Within r²SCAN+rVV10, RbLiUTe3 in Cmcm is found to have a formation energy of -1.2 eV atom⁻¹.
Within r²SCAN shifted to the HSE06 gap, BaAg2Ta2O7 in I4/mmm is found to have a threshold energy for direct absorption of 1 per micrometer of 3.10 eV, a theoretical absorption threshold measured from the band-gap energy of 0.34 eV, a threshold energy for direct absorption of 10 per micrometer of 4.98 eV, a direct optical absorption coefficient α at λ = 589 nm of 0.00 per μm and an ideal solar cell efficiency η (thickness L = 0.5 μm, direct absorption) of 3.5 %.
Within DFT-r2SCAN, Sr2LaGa11O20 in Cm is found to have an electric field gradient V_zz at La of -11.4 ×10²¹ V/m², a quadrupole asymmetry parameter for lanthanum of 0.09, an abs(C_Q) for La of 56.7 MHz and a frequency of the uppermost La NQR line of 12.2 MHz.
Sr2Pt2Cd in Immm was studied in DFT-r2SCAN, where its volume per atom equals 25 Å^3/atom. When it is measured, the volume is 24.86 Å³/atom (293 K, diffraction).